When Co2Ir [P-6m2] (on the lattice of Ru2Ir) is calculated with PBEsol, the calculated band-gap energy is 0.00 eV. When NiSnF6 [R-3] is calculated with N12-SX, the calculated band-gap energy is 5.44 eV. We ran HSE06 on Ga4N2PSb [Cm] and found that its calculated band-gap energy is 0.00 eV. When Cu3Ag3Al2 [P-62m] is calculated with LDA, the calculated band-gap energy is 0.00 eV. When Mo3Cu [Cmmm] (on the lattice of V3Cu) is calculated with r²SCAN, the calculated band-gap energy is 0.00 eV. We ran B3LYP on In3Al2P2As3 [R3m] ((0001) plane strained biaxially by +0.5%) and found that its calculated band-gap energy is 1.19 eV. When TaV5 [Cmmm] (keeping the TaW5 lattice) is calculated with PBEsol, the calculated band-gap energy is 0.00 eV. When Ge3Si5 [R3m] ([0001] axis strained by +1.6%, remaining dimensions unchanged) is calculated with HSE12s, the calculated band-gap energy is 0.91 eV. We ran HISS+SOC on AlNO4 [P2_1] and found that its calculated band-gap energy is 9.07 eV. We ran HSEsol+SOC on PbHOBr [P6_3mc] and found that its calculated band-gap energy is 3.25 eV. When Zr6RhSn [Pm-3] is calculated with PBEsol, the calculated band-gap energy is 0.00 eV. We ran PBEsol on Fr4AuBr3 [Cmmm] and found that its calculated band-gap energy is 3.06 eV. When Sc2HfIr2 [P-3m1] (+2.25% strain applied along the [11-20] axis) is calculated with HSE12s, the calculated band-gap energy is 0.00 eV. We ran HSE06 on K2I2BrCl [P1] and found that its calculated band-gap energy is 2.90 eV. We ran HSE06 on Mg2SeTe [I-42d] and found that its calculated band-gap energy is 3.21 eV. When GeTiO4 [Cc] ((100) plane strained biaxially by +2%) is calculated with LDA (remark: doubtful: the cells may differ in a second way, such as a distortion that only some of them made, so their differences needn't come from the stated change), the calculated band-gap energy is 4.18 eV. When RbIO3 [R3m] (keeping the CsIO3 lattice) is calculated with vdW-DF3-opt2, the calculated band-gap energy is 2.83 eV. Measurements on unstrained RbIO3 (R3m) find an optical gap of 4.0 eV (at an unstated temperature). We ran HSE06 on Sn2GeSiO8 [Cmm2] and found that its calculated band-gap energy is 3.50 eV. When Ta3Ru [Pm-3n] is calculated with LDA, the calculated band-gap energy is 0.00 eV. When Ga2AlP2As [P3m1] is calculated with HSE06, the calculated band-gap energy is 2.21 eV. We ran HISS+SOC on RbLaIn2I6 [R3] and found that its calculated band-gap energy is 3.20 eV. When Al4As3Sb [Pmm2] (+1% biaxial strain in the (001) plane, other dimensions held) is calculated with HSE06, the calculated band-gap energy is 1.50 eV. We ran HSE06 on In6ZnGeN8 [P-42m] (keeping the Sc6ZnGeN8 lattice) and found that its calculated band-gap energy is 0.91 eV. We ran sX-LDA on CdHgZn2S4 [Cm] ([010] axis strained by +1.5%, remaining dimensions unchanged) and found that its calculated band-gap energy is 1.72 eV. We ran HSEsol on Al3NP2 [P6_3mc] (external pressure of 7.5 GPa) and found that its calculated band-gap energy is 0.91 eV. We ran DD-r2SCANH on Ba4AsBr4Cl [Immm] and found that its calculated band-gap energy is 3.25 eV. We ran HISS on Cu2SnGeO6 [Pmm2] (remark: not the ground state) and found that its calculated band-gap energy is 3.33 eV. When MgAuCuGa [F-43m] is calculated with SG4, the calculated band-gap energy is 0.00 eV. We ran DD-r2SCANH on PbZn3SeTe3 [Pmm2] and found that its calculated band-gap energy is 1.64 eV. When IrAu3 [I4/mmm] is calculated with HSE03, the calculated band-gap energy is 0.00 eV. We ran HSE06 on PbHgSeTe [P3m1] and found that its calculated band-gap energy is 0.24 eV. We ran DD-r2SCANH on RaBe2As2 [I4/mmm] and found that its calculated band-gap energy is 1.04 eV.